Calculations on VWMoMn in P4_2/mmc, no. 131 with OFR2 yield a D(E) averaged from about 0.2 eV below to about 0.2 eV above EF of 0.408 states/eV per atom. Calculations on ordered SnS1.2Te0.8 in P3m1, no. 156 (-1.6% isotropic strain within the (0001) plane) with rev-vdW-DF2 yield a D(E) averaged from about 0.4 eV below to about 0.4 eV above EF of 0.438 states/eV per atom and an average in-plane stress (tensile positive) of -1.417 GPa. With HSE06 hybrid DFT, we obtain for CuAg3Hg2Si2S8 in P1, no. 1 (P = 1 GPa) a cell parameter a of 6.511 Å, a b-axis length of 6.861 Å, a unit-cell edge length c of 7.667 Å, a D_calc of 5.338 g/cm³, a mean nearest-neighbor separation of 2.262 Å and a shortest Si–neighbor distance in the first coordination shell of 2.109 Å. Calculations on KO in Cmce, no. 64 (uniaxial strain ε = -0.75% along [100]) with HSE06 hybrid DFT yield a volume of 19 Å³ per atom. When unstrained KO (Cmce) is measured, the volume is 19.10 Å³/atom (diffraction). Calculations on CaMg2Ge2 in I4/mmm, no. 139 with HSE06 hybrid DFT (remark: doubtful: it includes the strain energy of another functional's geometry) yield an enthalpy of formation of -0.4 eV/atom. Calculations on Cs2LiNF6 in Fm-3m, no. 225 with r2SCAN meta-GGA (remark: without LO-TO splitting) yield a maximum zone-center phonon frequency (no LO-TO splitting) of 452 cm^-1. With HSE06 hybrid DFT, we obtain for NaScO2 in R-3m a volume of 14 Å³ per atom. In the lab, it shows a volume of 11.77 Å³/atom (diffraction). With HSE06 hybrid DFT, we obtain for CaGa2S4 in I4/m, no. 87 (remark: doubtful) a conduction-band effective mass of 0.28 m_0. With SevenNet-l3i5+D3(BJ) (machine-learned potential), we obtain for Na2H4InO4I in P4/nmm (remark: without LO-TO splitting) a maximum zone-center phonon frequency (no LO-TO splitting) of 3526 cm^-1. With rev-vdW-DF2, we obtain for Ta2ZnC in R-3m, no. 166 a D(E) averaged from about 0.2 eV below to about 0.2 eV above EF of 0.312 states/eV per atom and a Fermi-surface average of vF of 3.614 10⁵ m/s. With r2SCAN meta-GGA, we obtain for Zn2CdPb4STe6 in Cm, no. 8 a volume of 33 Å³ per atom. Calculations on BaSrH2Br4 in P1, no. 1 (ordering with P1 symmetry, 58% of pairs unlike) with DFT (PBEsol) yield a total-energy difference E − E(ordered Pm) of 5.010 meV per atom.